DFT results

Within r2SCAN meta-GGA, MoB2 (P63/mmc) is found to have an atomic volume of 9.1 Å³/atom. Experimentally, MoB2 (P6/mmm) has a volume of 8.27 Å³/atom (diffraction).